{"formula": "AlSc5N6", "sg": "C2/m, No. 12", "case": "C dopant on a N site (CN) (next to 6 Sc), 1 in 12", "xc": "PBEsol", "remark": "doubtful", "net spin magnetisation per cell [μ_B]": 0.002, "maximum atom-resolved spin moment [μ_B]": 0.001}
{"formula": "B2 RuSc", "sg": "Pm-3m, No. 221", "xc": "r2SCAN", "N(E) within ~0.2 eV of EF [states/eV per atom]": 0.839, "mean magnitude of the group velocity on the Fermi surface [10⁵ m/s]": 5.582}
{"formula": "ordered In1.5Ga0.5SbN", "sg": "Pm, No. 6", "xc": "PBEsol", "average bond length from N to its 4 closest atoms [Å]": 2.159, "average bond length from Sb to its 4 closest atoms [Å]": 2.774}
{"formula": "TlMg2Ba", "sg": "Fm-3m, No. 225", "case": "Zn dopant on a Tl site (ZnTl), 1 in 8", "xc": "SevenNet-l3i5 (machine-learned potential)", "ΔE_sub [eV]": 0.35}
{"formula": "Ta2WSi6", "sg": "C222", "xc": "PET-OMAD-S (machine-learned potential)", "formation energy from the elements [eV per atom]": -0.51}
{"formula": "(110) AlZrC2 surface", "sg": "P4/mmm, No. 123", "case": "11.4 Å film", "xc": "LDA", "N(E) within ~0.2 eV of EF [states/eV per atom]": 0.601}
{"formula": "InGaSSe", "case": "neutral S vacancy in a sheet, 36-atom cell, from the pure elements", "xc": "PBEsol", "defect formation enthalpy ΔHf [eV]": 2.14}
{"formula": "(110) B2 RhY surface", "case": "4.8 Å film", "xc": "PBEsol", "E_vac − EF [eV]": 3.45}
{"formula": "SnCo3Mo3GeSi2", "sg": "Pm, No. 6", "xc": "PBEsol", "N(E) within ~0.4 eV of EF [states/eV per atom]": 0.911}
{"formula": "Mg2SiO4", "sg": "Fd-3m", "xc": "HSEsol", "calculated widest band gap in the vicinity of the Fermi level [eV]": 6.840, "calculated energy of the lowest unoccupied state relative to the highest occupied state [eV]": 6.840, "observed": "Mg2SiO4 (forsterite, Pnma): band gap 8.7 eV (300 K, normal-incidence specular reflectance)"}
{"formula": "AlBN2", "sg": "Pm, No. 6", "case": "neutral Al vacancy defect (VAl), 32-atom cell", "xc": "mBJ", "calculated energy of the lowest unoccupied state relative to the highest occupied state [eV]": 1.243}
{"formula": "(001) anatase-type ZrO2 surface", "case": "13.3 Å film", "xc": "PBE", "VBM depth below vacuum [eV]": 5.91}
{"formula": "Ni4Mo", "sg": "I4/m, No. 87", "xc": "PBE", "formation energy from the elements [eV per atom]": -0.09}
{"formula": "SeS2", "sg": "C2, No. 5", "case": "neutral antisite S on the Se sublattice (SSe), 24-atom cell, Se-rich", "xc": "r2SCAN+D3(BJ)", "remark": "doubtful: it includes the strain energy of another functional's geometry", "defect formation enthalpy ΔHf [eV]": -0.07}
{"formula": "(100) CuAgS surface", "sg": "Cmcm, No. 63", "case": "7.8 Å film", "xc": "PBE", "calculated electronic band gap [eV]": 1.51, "observed": "bulk CuAgS (room-temperature orthorhombic (beta), Cmc21): band gap 1.25 eV (powder, 300 K, diffuse reflectance)"}
{"formula": "(001) scheelite-type ZrGeO4 surface", "case": "7.9 Å film", "xc": "HSE06@PBE", "VBM depth below vacuum [eV]": 8.81}
{"formula": "NiPtSi2", "sg": "Pmn2_1, No. 31", "case": "Co dopant on a Ni site (CoNi), 1 in 8", "xc": "PBE", "ΔE_sub [eV]": -0.20}
{"formula": "TiSi", "sg": "Cmmm", "case": "Sb substituting for Si, 1 in 16", "xc": "PET-OMat-S (machine-learned potential)", "ΔE_sub [eV]": 1.05}
{"formula": "ordered In0.5Ga0.5N", "sg": "I-42d, No. 122", "case": "Pb dopant on a Ga site (PbGa), 1 in 8", "xc": "PBEsol", "ΔE_sub [eV]": 3.34}
{"formula": "TaW3Si8", "sg": "Cmmm", "case": "(010) surface, 3.9 Å film", "xc": "LDA", "remark": "doubtful: it includes the strain energy of another functional's geometry", "surface energy per unit area [J m-2]": 2.74}
{"formula": "(100) ordered In0.4Al0.6P surface", "sg": "Imm2, No. 44", "case": "4.0 Å film", "xc": "RPBE+D3(BJ)", "remark": "doubtful: it includes the strain energy of another functional's geometry", "surface energy per unit area [J m-2]": 1.09}
{"formula": "(11-20) ordered In0.25Ga0.25Al0.5P surface", "sg": "P3m1, No. 156", "case": "3.9 Å film", "xc": "SCAN", "electron affinity [eV]": 3.76}
{"formula": "CrOBr", "sg": "Pmmn", "xc": "LDA", "remark": "doubtful: the gap is so narrow that the bands may be crossed or inverted", "calculated electronic band gap [eV]": 0.11}
{"formula": "CrTiB4", "sg": "P6/mmm, No. 191", "case": "Mg dopant on a Ti site (MgTi), 1 in 4", "xc": "r2SCAN", "a [Å]": 3.016, "unit-cell parameter c [Å]": 6.297, "average of the 12 shortest interatomic distances from the doping site [Å]": 2.396, "relative change in volume per atom [%]": 0.830}
{"formula": "ordered CsPbCl1.5I1.5", "sg": "Pmmm, No. 47", "xc": "PBEsol", "formation energy from the elements [eV per atom]": -1.34}
{"formula": "ZnMg5O6", "sg": "C2/m, No. 12", "case": "F dopant on an O site (FO) (next to 4 Mg and 2 Zn), 1 in 12", "xc": "PBEsol", "remark": "doubtful", "net spin magnetisation per cell [μ_B]": 0.105, "maximum atom-resolved spin moment [μ_B]": 0.009}
{"formula": "(11-20) Sn2CuAuPd surface", "sg": "P3m1, No. 156", "case": "6.7 Å film", "xc": "PBEsol", "N(E) within ~0.2 eV of EF [states/eV per atom]": 0.449}
{"formula": "Ni2Co3Y", "sg": "Cmmm, No. 65", "xc": "PBEsol", "formation energy from the elements [eV per atom]": -0.14}
{"formula": "MoSSe", "case": "neutral antisite Se on the S sublattice (SeS) in a sheet, 36-atom cell", "xc": "PBEsol", "remark": "doubtful", "electron affinity [eV]": 3.78}
{"formula": "AuK3Si3Ge", "sg": "Pmn2_1, No. 31", "xc": "optB88-vdW", "average electron effective mass [m_e]": 0.66}
{"formula": "Al4N3F3", "sg": "C2", "case": "(100) surface, 16.2 Å film", "xc": "PBE+D3(BJ)", "VBM depth below vacuum [eV]": 4.76}
{"formula": "(010) Nb2TaN3 surface", "sg": "Cm, No. 8", "case": "5.9 Å film", "xc": "PBE", "N(E) within ~0.2 eV of EF [states/eV per atom]": 0.606}